DFT results

At the HSE06 level, Y₃Sc₂AlN₆ (space group #156) shows a calculated minimum direct energy gap of 1.816 eV.

According to HSEsol+SOC, K₂Li₄LaAcAs₄ (space group #12) (remark: doubtful: it includes the strain energy of another functional's geometry) has an E_mix (ref. KLi₂AcAs₂ and KLi₂LaAs₂, both P3̄m1) of 3.053 meV/atom.

According to AK13, LiNbO3-type ZnSnO3 (space group R3c) (+3% uniaxial strain along [1-100]) has a mean electronic dielectric constant ε∞ of 4.095 and a mean long-wavelength refractive index of 2.024.

At the r2SCAN level, IrSb₃ (space group #204) (-0.8% equibiaxial strain in (111)) shows a unit-cell parameter a of 9.295 Å, a calculated density of 9.222 g/cm^3, a mean nearest-neighbor separation of 2.625 Å, a d_min(Ir–first shell) of 2.624 Å, a longest Ir–neighbour distance in the first coordination sphere of 2.635 Å and a strain perpendicular to the (111) plane of 0.579 %. In experiments on unstrained IrSb3 (skutterudite, Im-3), a = 9.251 Å and the density is 9.35 g/cm³ (298 K, X-ray density).

At the PET-MAD-S 1.6 (machine-learned potential) level, VRu₂Zn (space group #123) (remark: without LO-TO splitting) shows a highest Γ-point phonon frequency of 284 1/cm.

According to HSE06+D3, TeS₂ (space group #5) (+6.75% [001]/[010] shear strain) has a calculated minimum direct energy gap of 2.704 eV, a strain energy per atom of 6.210 meV/atom and a shear stress of 0.983 GPa.

According to LMBJ, Ca₂Sc₂O₅ (space group #12) has an electron effective mass of 1.12 m_e.

At the r2SCAN level, Ge₃Si₁₁ (space group #160) shows an average volume per atom of 20.6 Å³/atom.

At the PBEsol level, WHfTaC₃ (space group #44) shows a minimum optical phonon frequency ω_min at the Γ point (imaginary modes negative) of 92.96 1/cm.

According to r2SCAN, Pb₄CdS₄Se (space group #160) has a harmonic average of the effective mass of holes over crystal directions of 0.246 m_e.

At the PBEsol level, HfPd₆Cd (space group #123) shows an E_form of -0.60 eV atom⁻¹.

According to GFN1-xTB (tight binding), ZrS3 (space group P21/m) (+2% uniaxial strain along [100]) (remark: doubtful: it relaxed to a cell whose proportions differ from the given one's by over 8%; without LO-TO splitting) has a highest Γ-point phonon frequency of 495 1/cm. When unstrained ZrS3 (P21/m) is measured, the highest zone-centre phonon is 527 cm⁻¹ (298 K, Ag mode, Raman).

According to PET-OMat-S+D3(BJ) (machine-learned potential), Al2SeS (space group P2/m) has an E_form of -0.78 eV atom⁻¹.

According to PET-OMat-S (machine-learned potential), HfV₂SSe₅ (space group #156) (remark: doubtful: it includes the strain energy of another functional's geometry) has an E_form of -0.90 eV atom⁻¹.

At the BEEF-vdW level, Ti₄C₂GeSn (space group #187) shows an E_form of -0.76 eV atom⁻¹.

At the r2SCAN level, Sr₂OsGa (space group #160) shows an average volume per atom of 33.2 Å³/atom.

At the HSEsol level, CaPd₂Pt₂Ag (space group #44) shows a density of states within about 0.2 eV of the Fermi energy of 0.409 states/eV per atom.

According to HSE06, NaBVO₄ (space group #82) has a calculated VBM–CBM gap of 2.77 eV.

According to r2SCAN, anatase HfO₂ (space group #141) (remark: without LO-TO splitting) has a highest Γ-point phonon frequency of 666 1/cm. Experimentally, HfO2 (monoclinic, P21/c) has a highest zone-centre phonon of 774 cm⁻¹ (highest Raman-active mode, Raman spectroscopy).

According to MACE-MPA-0 (machine-learned potential), Ta6Nb (space group R-3) has a C44 of 32.03 GPa, a Poisson's ratio (Hill) of 0.424, a polycrystalline P-wave velocity of 3.943 km/s, a transverse elastic wave velocity in the polycrystal of 1.428 km/s and a θD from the mean sound velocity of 183.1 K.

According to PET-OMat-S (machine-learned potential), B4 ZnO has an average volume per atom of 12.4 Å³/atom. In experiments on it, the volume is 11.90 Å³/atom (293 K, diffraction).

According to r2SCAN, AgAsSe2 (space group R3m) has an E_form of -0.05 eV atom⁻¹. Experiment gives AgAsSe2 (phase not stated) a formation enthalpy of -54.4 kJ/mol (298 K, EMF).

At the OFR2 level, V₂Ni₂PtPd (space group #25) (-0.5% equibiaxial strain in (100)) shows a density of states within about 0.2 eV of the Fermi energy of 0.829 states/eV per atom, a strain energy per atom of 0.827 meV/atom and a mean in-plane stress (negative in compression) of -2.082 GPa.

At the HSE06 level, RbKCa₂As₂ (space group #99) (remark: doubtful: it includes the strain energy of another functional's geometry) shows an E_form of -0.95 eV atom⁻¹.

At the HSE06 level, Ir₃Ni₃Ge₂Si (space group #189) shows a density of states within about 0.2 eV of the Fermi energy of 0.376 states/eV per atom.

At the AM05 level, Ga₃Al₂P₃As₂ (space group #160) shows a calculated VBM–CBM gap of 1.26 eV.

According to PBEsol, Mg₃ZnSe₄ (space group #215) has a K0 of 52 GPa.

According to HSE06, InGa₂Al₃Sb₆ (space group #156) (at 1 GPa) has a minimum optical phonon frequency ω_min at the Γ point (imaginary modes negative) of 29.96 1/cm.

At the r2SCAN level, Pb₃SnS₄ (space group #12) (-0.75% equibiaxial strain in (001)) shows a strain energy per atom of 1.035 meV/atom and a mean in-plane stress (negative in compression) of -0.851 GPa.

At the HSE06 level, YScZnIn (space group #216) (at the lattice parameters of YScAgIn) shows a density of states within about 0.2 eV of the Fermi energy of 0.536 states/eV per atom and a ⟨vF⟩ of 4.478 10⁵ m/s.

At the PBEsol level, SrCaLa₄C₂Sn₂ (space group #139) shows a transverse elastic wave velocity in the polycrystal of 2.687 km/s and a θD from the mean sound velocity of 294.7 K.

According to r²SCAN+D3(BJ), SiO₂ (space group #122) (+1% strain applied along the [110] axis) has a calculated VBM–CBM gap of 6.64 eV. Measurements on unstrained SiO2 (phase not stated) find a band gap of 9.1 eV (298 K).